| crystal | space group | lab value | functional | calculated bandgap energy [eV] |
|---|---|---|---|---|
| triclinic Cr$_{3}$W(PO$_{4}$)$_{6}$ | P1, #1 | - | HSE06 | 2.1 |
| monoclinic intermetallic Cs$_{2}$TlBi | P2$_{1}$/m, #11 | - | HSE06 | 0.7 |
| orthorhombic calcium zinc antimonide Ca$_{2}$ZnSb$_{2}$ | Pnma, #62 | - | HSE06 | 0.6 |
| monoclinic iron platinum arsenide Fe$_{3}$PtAs$_{4}$ | Pm, #6 | - | r2SCAN | 0.0 |
| Hf2V3Co | R-3m | - | r2SCAN | 0.0 |
| NaSrPaO4 | Imma | - | HSE06 | 5.2 |
| tetragonal iron iridium aluminum silicide Fe$_{4}$Ir$_{2}$AlSi | P-4m2, #115 | - | r2SCAN | 0.0 |
| trigonal calcium magnesium copper germanide CaMgCu$_{2}$Ge$_{2}$ | P-3m1, #164 | - | r2SCAN | 0.0 |
| monoclinic FrRbAt$_{2}$O$_{6}$ | Pm, #6 | - | HSE06 | 3.0 |
| Ba6SbSe4 | Cmcm | - | HSE06 | 0.1 |
| monoclinic ytterbium bismuth chloride YbBiCl$_{6}$ | C2, #5 | - | HSE06 | 2.9 |
| orthorhombic barium copper selenide BaCu$_{2}$Se$_{2}$ | Fddd, #70 | BaCu2Se2 (Pnma): band gap 1.63 eV (diffuse reflectance) | HSE06 | 1.6 |
| tetragonal europium iridium indium germanide EuIr$_{4}$In$_{2}$Ge$_{4}$ | I-42m, #121 | band gap 0.26 eV (optical) | HSE06 | 0.3 |
| monoclinic KHgSbS$_{3}$ | C2/c, #15 | - | HSE06 | 2.6 |
| rhombohedral thallium lanthanum selenide TlLaSe$_{2}$ | R-3m, #166 | - | HSE06 | 2.1 |
| tetragonal intermetallic ZrPt$_{6}$Ga | P4/mmm, #123 | - | r2SCAN | 0.0 |